| compound | space group | theory | volume per atom [Å³ per atom] | measured |
|---|---|---|---|---|
| Ruddlesden-Popper Ba2SnO4 | I4/mmm | r2SCAN0 | 16.1 | volume 16.17 Å³/atom (diffraction) |